Calculated properties

tetragonal ordered CaS$_{0.75}$Se$_{0.25}$ (P4/mmm, no. 123), at 0.5 GPa by r2SCAN meta-GGA (remark: without LO-TO splitting) => highest zone-center phonon frequency 288 cm⁻¹
TaCu3Zn2 (P4/mmm) by MACE-MPA-0 (machine-learned potential) => volume 13.6 Å³ per atom
β-gold monoselenide (C2/m, no. 12), uniaxially strained by +1.5% along [001] by optB88-vdW => computed band gap 0.00 eV [expt.: unstrained AuSe (β, C2/m): band gap = 0.7 eV (bulk)]
CrB-type YSi (Cmcm), -3% uniaxial strain along [010] by DFT (PBEsol) (remark: without LO-TO splitting) => highest zone-center phonon frequency 362 cm⁻¹
tetragonal AuPd$_2$Zn$_3$ (P4/mmm, no. 123), +1.5% (001) biaxial strain by PET-OMAD-S (machine-learned potential) => lowest optical phonon at the zone centre (negative if imaginary) 63.38 cm⁻¹
monoclinic Br$_4$C$_6$O$_6$Ru$_2$ (C2/m, no. 12) by HSE06+D3(BJ) => lowest optical phonon at the zone centre (negative if imaginary) 31.78 cm⁻¹
SnTi3C2Ge2 (Pmm2) by r2SCAN meta-GGA (remark: doubtful: it relaxed to a cell whose proportions differ from the given one's by over 8%) => formation energy 0.10 eV per atom
HgCd3Se3Te (P3m1) by r2SCAN meta-GGA (remark: without LO-TO splitting) => highest zone-center phonon frequency 185 cm⁻¹
cubic GaMnRh$_2$ (Fm$\bar{3}$m, no. 225) by HSE12 => computed band gap 0.00 eV
monoclinic HfSSe (C2/m, no. 12) by DD-r2SCANH => computed smallest direct gap 1.613 eV
monoclinic Na$_2$S$_2$ScSe$_2$Y (P2/m, no. 10) by optPBE-vdW => formation energy -1.85 eV per atom
tetragonal PdRhTi$_4$ (P4/mmm, no. 123) by DFT (PBEsol) => lowest optical phonon at the zone centre (negative if imaginary) 104.5 cm⁻¹
orthorhombic tridymite (silica) (C222$_1$, no. 20), +1% (001) biaxial strain by HSE06 hybrid DFT => longest distance from O to its first shell of neighbours 1.610 Å
orthorhombic NbNiSi (Imma, no. 74) by DFT (PBEsol) => formation energy -0.73 eV per atom
Pt8AgAu (P2/m) by EAM (force field) => bulk modulus 224 GPa
rhombohedral Ba$_2$BiO$_6$Os (R$\bar{3}$, no. 148), at 1.5 GPa by HISS (remark: not the ground state) => volume 15.0 Å³ per atom
tetragonal Cs$_4$I$_5$Tl (I4, no. 79) by PET-OMat-S (machine-learned potential) => shear modulus (Hill average) 3.80 GPa, Young's modulus (Hill average) 9.86 GPa, elastic constant C11 17.85 GPa, elastic constant C12 5.08 GPa, elastic constant C13 2.67 GPa, elastic constant C33 16.70 GPa
cubic cesium hafnium iodide (Fm$\bar{3}$m, no. 225) by PET-OMat-S (machine-learned potential) (remark: without LO-TO splitting) => highest zone-center phonon frequency 143 cm⁻¹
tetragonal Cd$_3$SnZn$_2$ (P4/mmm, no. 123) by DFT (PBEsol) => formation energy 0.09 eV per atom
cubic CoGaSn (F$\bar{4}$3m, no. 216) by rev-vdW-DF2 => formation energy -0.13 eV per atom
cubic ordered Mg$_{0.75}$Hg$_{0.25}$O (P$\bar{4}$3m, no. 215) by DFT-LDA => mean electron effective mass 0.22 electron masses
orthorhombic Br$_3$ClCs$_2$Hg (Immm, no. 71), +0.5% (100) biaxial strain by r2SCAN meta-GGA => static dielectric constant 10.2
rhombohedral In$_2$Te (R$\bar{3}$m, no. 166) by vdW-DF-cx => computed band gap 0.00 eV
VRh3 (Pm-3m), -0.75% uniaxial strain along [111] by rev-vdW-DF2 => volume 13.5 Å³ per atom [expt.: unstrained VRh3 (Pm-3m): volume = 13.55 Å³/atom (diffraction)]